First-principles data

| crystal | symmetry | case | method | result | experiment |
|---|---|---|---|---|---|
| monoclinic ordered InTe0.5Se0.5 | Cm | (001) plane strained biaxially by -3.6% | PBE0@PBE | calculated bandgap energy 2.06 eV | - |
| InBiSb4Se6Te3 | - | freestanding sheet, +1.2% equibiaxial in-plane strain | PET-MAD-S 1.6 (machine-learned potential) | E(ε) − E(0) 1.961 meV/atom; average in-plane stress (tensile positive) 0.830 N/m | - |
| tetragonal Ba2MnFeO6 | P4/mmm | - | PBEsol | formation energy per atom -2.13 eV atom⁻¹ | - |
| MnP-type NiGe | - | - | PBE | mean density of states in a window of roughly ±0.2 eV centred on EF 0.322 states/eV per atom | - |
| monoclinic Ga3AlAs3Sb | Cm | +0.8% [001] uniaxial strain | r2SCAN | mean atomic volume 24.4 Å³ per atom | - |
| orthorhombic ScIn2GaN4 | Cmmm | - | GLLB-SC | calculated direct band gap 1.146 eV | - |
| 2H-WTe2 | P63/mmc | - | optB88-vdW | minimum optical phonon frequency ω_min at the Γ point (imaginary modes negative) 21.98 cm^-1 | - |
| hexagonal Cs3Cl2Br | P-6m2 | - | GW (G0W0@LDA) | calculated bandgap energy 6.76 eV | - |
| trigonal ordered Hg0.5Zn0.5Te | P3m1 | P3m1 atomic arrangement with 33% mixed pairs | PBE+D3 | calculated bandgap energy 0.00 eV | - |
| HgAs2O6 | P-31m | +2.25% biaxial strain in the (0001) plane | PET-OMat-S (machine-learned potential) | mean atomic volume 12.4 Å³ per atom | unstrained HgAs2O6 (P-31m): volume = 11.28 Å³/atom (293 K, diffraction) |
| cubic CsRbTeI6 | F-43m | +1.5% [001] uniaxial strain | PBE | mean atomic volume 48.3 Å³ per atom | - |
| orthorhombic ordered Mg0.25Zn0.75F2 | Immm | - | HSE06 | calculated direct band gap 6.664 eV | - |
| GeSi3O8 | C2/m | +1.5% biaxial strain in the (100) plane, other dimensions held | HSE06@PBE | calculated direct band gap 5.438 eV | - |
| monoclinic W2Mo2Te5SSe2 | Cm | (100) plane strained biaxially by +1.2% | rVV10 | electron effective mass 0.87 m_0 | - |
| cubic BaSrRuHfO6 | F-43m | - | r2SCAN | mean density of states in a window of roughly ±0.2 eV centred on EF 0.269 states/eV per atom; spin polarisation in the vicinity of the Fermi level -100 %; maximum atom-resolved spin moment 1.443 μB | - |
| orthorhombic AgCu2Sn | Amm2 | - | optB88-vdW | mean atomic volume 16.4 Å³ per atom | - |